Simulation summary

Mg3HgTe4 in P-43m by r²SCAN => enthalpy of formation -0.8 eV atom⁻¹
PtZn2Al intermetallic in No. 194 by r²SCAN => enthalpy of formation -0.6 eV atom⁻¹
Li2IrAl in F-43m by GGA-PBEsol => enthalpy of formation -0.4 eV atom⁻¹
wurtzite ZnO in P63mc by r²SCAN+U => enthalpy of formation -1.7 eV atom⁻¹ [measured: formation enthalpy = -350.5 kJ/mol (wurtzite, 298.15 K)]
Bi2YO4Br in No. 123 by r²SCAN => enthalpy of formation -2.2 eV atom⁻¹
γ-germanium nitride by r²SCAN => enthalpy of formation 0.0 eV atom⁻¹ [measured: Ge3N4 (phase not stated): formation enthalpy = -61.9 kJ/mol (298 K)]
Pr24Mg7Al intermetallic in No. 123 by r²SCAN => enthalpy of formation 0.0 eV atom⁻¹
CuGeON in No. 26, no spin by r²SCANh => enthalpy of formation -0.7 eV atom⁻¹
Zr7OsPd16Ga8 intermetallic in No. 225 by r²SCAN => enthalpy of formation -0.6 eV atom⁻¹
La8Sc7MoO24 in P-1 by HSE => enthalpy of formation -3.6 eV atom⁻¹
AgHg2 intermetallic in No. 140 by GGA-PBEsol => enthalpy of formation 0.0 eV atom⁻¹
Mg2Pd5Cd intermetallic in No. 55 by r²SCAN => enthalpy of formation -0.6 eV atom⁻¹
Mg3Ir2O9 (magnesium iridium oxide) in No. 167 by r²SCAN => enthalpy of formation -1.2 eV atom⁻¹
Mn5Ni8Sn3 intermetallic in No. 221 by r²SCAN => enthalpy of formation -0.2 eV atom⁻¹
Ag2HgSnTe2Se2 in C2 by r²SCAN+rVV10 => enthalpy of formation -0.2 eV atom⁻¹
Gd3Y13O24 in P1 by r²SCAN => enthalpy of formation -3.8 eV atom⁻¹
Ta4NbMo3 intermetallic in No. 47 by r²SCAN => enthalpy of formation -0.1 eV atom⁻¹
Na2Ti6O13 (sodium hexatitanate) in No. 12 by HSE => enthalpy of formation -3.0 eV atom⁻¹ [measured: formation enthalpy = -6320 kJ/mol (powder, 298.15 K, hydrofluoric acid solution calorimetry)]
zircon-type lanthanum vanadate by r²SCAN => enthalpy of formation -3.3 eV atom⁻¹
ZrVSn in I4/mmm by r²SCAN => enthalpy of formation -0.4 eV atom⁻¹
Cu6Al5 intermetallic in No. 8 by r²SCAN => enthalpy of formation -0.2 eV atom⁻¹
CaZrN2 (calcium zirconium nitride) in No. 141 by r²SCAN => enthalpy of formation -1.7 eV atom⁻¹
LiTaO2 (lithium tantalum oxide) in No. 194 by r²SCAN => enthalpy of formation -2.6 eV atom⁻¹
Fe8Ir intermetallic in No. 148 by r²SCAN => enthalpy of formation -0.1 eV atom⁻¹